DFT results

Compound; Space group; System; Method; Result; measured
Bi₂S₃; R-3c, No. 167; -; LDA (VWN); calculated direct gap Eg,dir 1.307 eV; Bi2S3 (Pnma): smallest direct gap 1.7 eV (electrodeposited film)
A15 Fe; -; (001) biaxial strain, ε = -1.2%; MACE-MPA-0 (machine-learned potential); atomic volume 11.4 Å³/atom; unstrained Fe (Im-3m): volume 11.78 Å³/atom (298 K, diffraction)
BaSn₂S₃; I4/mmm, No. 139; -; HSE06; "calculated direct gap Eg,dir 0.794 eV; median optical transition energy 3.483 eV"; -
PtZn₂; P-3m1, No. 164; -; HISS; density of states within about 0.2 eV of the Fermi energy 0.284 states/eV per atom; -
Cd₂AsBr; I-42d, No. 122; -; r2SCAN-L; atomic volume 31.6 Å³/atom; -
In₃Al₃P₅Bi; P3m1, No. 156; -; optB86b-vdW; density of states within about 0.4 eV of the Fermi energy 0.157 states/eV per atom; -
AgAl₃Bi₂Te₂; P-4m2, No. 115; -; PET-MAD-S 1.6 (machine-learned potential); atomic volume 31.6 Å³/atom; -
Sn₆SiC; P3m1, No. 156; -; MS0; atomic volume 28.1 Å³/atom; -
ordered Rb₀.₅K₀.₅TlBr₀.₅Cl₁.₅; Pm, No. 6; -; PBEsol; "lowest optical phonon frequency at Γ (imaginary shown as negative) 26.69 cm-1; average ε∞ 3.312; static refractive index n(0) averaged over directions 1.820"; -
BiAlO₃; P4mm, No. 99; -; PBEsol; atomic volume 11.7 Å³/atom; -
Mg2HgZnS4; P3m1; at 1 GPa; HSE06; atomic volume 22.4 Å³/atom; -
SiO₂; P2₁/c, No. 14; (100) biaxial strain, ε = -0.75%; r2SCAN; "strain energy -0.625 meV per atom; avg. in-plane stress (+ = tension) -0.326 GPa"; -
MgCd₂S₃; I-4m2, No. 119; +1% axial strain in the [001] direction; DD-r2SCANH; calculated direct gap Eg,dir 3.282 eV; -
ordered Cs₀.₇₅Rb₀.₂₅Br₀.₇₅I₀.₂₅; Amm2, No. 38; -; PBEsol; atomic volume 47.1 Å³/atom; -
IrGaGe; F-43m, No. 216; at the lattice parameters of CoGaGe; vdW-DF3-opt2; "density of states within about 0.2 eV of the Fermi energy 0.489 states/eV per atom; average vF 8.165 10⁵ m/s"; -
NaAlHf₂O₆; R3, No. 146; -; HISS+SOC; "elastic modulus C44 98.62 GPa; highest Gamma-point phonon wavenumber of the calculated cell 831.7 cm-1; Poisson's ratio (Voigt–Reuss–Hill average) 0.262; longitudinal wave velocity of the polycrystalline aggregate 6.442 km/s; transverse sound velocity vt of the polycrystalline aggregate 3.659 km/s; θD from elastic constants 538.6 K"; -